First-principles data

compound & space group & case & method & remark & result & observed \\
\hline
BeCu2SiSe4 & I-42m & Sb_Se, 1 in 16 & DFT-HSE06 & - & computed energy of the lowest unoccupied state relative to the highest occupied state 0.000 eV & - \\
TaW3 & Immm & (010) facet, 6.7 Å film & r2SCAN+rVV10 & - & electron work function 4.97 eV & - \\
chalcopyrite magnesium silicon diphosphide & I-42d & Zr_Mg, 1 in 10 & DFT-r2SCAN & - & substitutional energy 1.38 eV & - \\
TaTi3Si4 & Cmc21 & - & DFT-PBEsol & - & formation enthalpy -0.78 eV per atom & - \\
Y2LuScO6 & P-6m2 & v_Y^0, 30-atom cell & DFT-HSE06 & - & computed largest spacing between adjacent energy levels near the Fermi level 3.385 eV; computed energy of the lowest unoccupied state relative to the highest occupied state 0.000 eV; total magnetic moment per cell 3 Bohr magnetons; maximum local spin moment 0.654 Bohr magnetons & - \\
Hf6Ir5Rh & P-1 & v_Ir^0 (next to 7 Hf and 4 Ir), 24-atom cell, from the pure elements & r2SCAN+rVV10 & doubtful: it includes the strain energy of another functional's geometry & formation energy E_f 2.82 eV & - \\
Zr2TiS3Se3 & Cm & - & OFR2 & doubtful: the gap is so narrow that the bands may be inverted & average electron effective mass 0.65 mₑ & - \\
LaZn2GaAl & Imm2 & (100) surface, 10.5 Å film & DFT-HSE06 & - & D(E) averaged from about 0.2 eV below to about 0.2 eV above E_F 0.456 states/eV per atom & - \\
Y2Pt2Bi & P4/mbm & (100) surface, 3.9 Å film & DFT-PBEsol & - & E_surf 1.35 J m⁻² & - \\
LiRaFeF6 & P312 & (11-20) surface, 10.6 Å film & DFT-PBEsol & - & VBM depth below vacuum 6.83 eV & - \\
ThPtIn & P-62m & (10-10) facet, 19.5 Å film & r2SCAN+SOC & - & electron work function 3.21 eV & - \\
Ga2Al2NP3 & P1 & v_P^0 (site 2 of 3), 32-atom cell, from the pure elements & DFT-PBEsol & doubtful & formation energy E_f 2.50 eV & - \\
Sr4Ni4Sn7Si & Cm & - & SOGGA11 & - & D(E) averaged from about 0.4 eV below to about 0.4 eV above E_F 0.484 states/eV per atom & - \\
Ba2Ag4SnGe3 & Amm2 & - & DFT-PBEsol & - & longitudinal acoustic velocity (polycrystalline average) 3.835 km/s; transverse sound velocity v_t of the polycrystalline aggregate 2.108 km/s; Debye characteristic temperature from elastic data 245.7 K & - \\
ZrPd2Sb & P63/mmc & Si_Sb, 1 in 8 & DFT-r2SCAN & - & substitutional energy -0.25 eV & - \\
zincblende magnesium telluride & - & - & r2SCAN+D3(BJ) & - & computed largest spacing between adjacent energy levels near the Fermi level 3.194 eV; computed energy of the lowest unoccupied state relative to the highest occupied state 3.194 eV & band gap 3.67 eV (2 K) \\
Ca2YPt9 & C2/m & Hf_Ca, 1 in 6 & DFT-r2SCAN & - & D(E) averaged from about 0.4 eV below to about 0.4 eV above E_F 0.621 states/eV per atom & - \\
Ir4Co5 & - & (110) slab, about 11 Å thick ({100} on the underlying cubic axes), with Rh for the outermost Co & DFT-PBEsol & - & ⟨d_NN⟩ 2.538 angstrom; out-of-plane distance between the outermost atoms 9.283 angstrom; distance from a substituent to the closest unsubstituted atom of the slab 2.539 angstrom & - \\
ZrTi3V2C6 & C2/m & (100) facet, 13.7 Å film & MACE-MPA-0 (machine-learned potential) & - & E_surf 3.01 J m⁻² & - \\
Y2NiZn & P4/mmm & (110) surface, 12.1 Å film & SevenNet-0 (machine-learned potential) & - & E_surf 0.83 J m⁻² & - \\
Hf6Fe5Co & Immm & (001) facet, 19.8 Å film & MACE-MPA-0 (machine-learned potential) & - & E_surf 1.93 J m⁻² & - \\
ZrCoZnIn & F-43m & C_i^0, 32-atom cell & DFT-HSE06 & - & D(E) averaged from about 0.4 eV below to about 0.4 eV above E_F 0.334 states/eV per atom; near-E_F spin polarization -18.88 %; total magnetic moment per cell 10.02 Bohr magnetons; maximum local spin moment 1.864 Bohr magnetons & - \\
Ti2MoPd & Fm-3m & (110) facet, 11.0 Å film & DFT-PBEsol & - & electron work function 4.52 eV & - \\
NaAsS2 & C2/c & (100) facet, 13.2 Å film & DFT-r2SCAN & - & computed minimum vertical band gap 1.774 eV & bulk NaAsS2 (P21/c): band gap 2.23 eV \\
TiRh4Al3 & P4/mmm & - & rev-vdW-DF2 & - & D(E) averaged from about 0.4 eV below to about 0.4 eV above E_F 0.559 states/eV per atom & - \\
Na4Li4HfSnO8 & P-1 & - & DFT-r2SCAN & doubtful & hole effective mass m_h* harmonically averaged over directions 1.568 mₑ & - \\
Cd2HgS3 & Cc & - & evGW0@PBEsol & - & computed largest spacing between adjacent energy levels near the Fermi level 0.940 eV; computed energy of the lowest unoccupied state relative to the highest occupied state 0.940 eV & - \\
ramsdellite-type titanium(IV) oxide & - & Au_Ti, 1 in 8 & DFT (LDA) & - & total magnetic moment per cell 0.995 Bohr magnetons; maximum local spin moment 0.348 Bohr magnetons & - \\
TiCoAl & I4mm & (100) facet, 5.6 Å film & DFT-r2SCAN & - & total magnetic moment per atom 0.58 μB/atom & - \\
M'-yttrium orthotantalate & - & Ag_Ta, 1 in 4 & DFT-HSE06 & - & computed largest spacing between adjacent energy levels near the Fermi level 3.051 eV; computed energy of the lowest unoccupied state relative to the highest occupied state 2.186 eV & YTaO4 (P2/c): optical gap 5.1 eV (at an unstated temperature, from absorption and luminescence, on a powder) \\
Mg6ZnIn2 & P-62m & - & DFT-PBEsol & without LO-TO splitting & highest Γ-point phonon frequency 243 cm^-1 & - \\
La3RhSe2 & I4/mmm & (001) facet, 8.9 Å film & DFT-HSE06 & - & D(E) averaged from about 0.2 eV below to about 0.2 eV above E_F 0.442 states/eV per atom & - \\